When ordered Sn0.75Si0.25 (P3m1, no. 156) is calculated with TPSS (remark: doubtful), the volume is 31.8 Å³/atom.
As measured, CSi (51-layer polytype, R3m) has a volume of 10.34 Å³/atom (diffraction). When CSi (Cm, no. 8) is calculated with DFT (PBEsol), the volume is 11.0 Å³/atom.
We ran PET-OMAD-S+D3(BJ) (machine-learned potential) on CdI2-type HfSe2 (biaxially strained by +0.8% in the (0001) plane) and found that its volume is 22.8 Å³/atom.
Experiment gives S2W (R3m) a volume of 17.74 Å³/atom (diffraction). We ran MACE-MPA-0 (machine-learned potential) on S2W (P21/c, no. 14) and found that its volume is 17.4 Å³/atom.
When O6Sc2SnSr (R32, no. 155) (under 12 GPa pressure) is calculated with PET-MAD-S 1.6 (machine-learned potential), the volume is 11.9 Å³/atom.
We ran PET-OMat-S (machine-learned potential) on Ge2Sc2Te5 (P-3m1) and found that its volume is 30.2 Å³/atom.
When Hf2O8SnTi (Immm, no. 71) (+0.75% [010] uniaxial strain) is calculated with DFT (PBEsol), the volume is 11.9 Å³/atom.
When Ba2O6TiZr (Fm-3m, no. 225) (biaxially strained by -1.6% in the (110) plane) is calculated with rigid-ion Morse (force field), the volume is 13.4 Å³/atom.
When BiBr6Cs2Tl (Fm-3m, no. 225) (biaxially strained by +0.75% in the (001) plane) is calculated with DFT (PBE), the volume is 44.7 Å³/atom.
When Ag6ErY (R-3m, no. 166) is calculated with SevenNet-l3i5 (machine-learned potential), the volume is 20.8 Å³/atom.
We ran PET-OMAD-S (machine-learned potential) on MgBi (P-6m2) (+2% biaxial strain in the (0001) plane) and found that its volume is 27.2 Å³/atom.
When As6BInSc4 (P3m1, no. 156) is calculated with PET-OMat-S (machine-learned potential), the volume is 24.9 Å³/atom.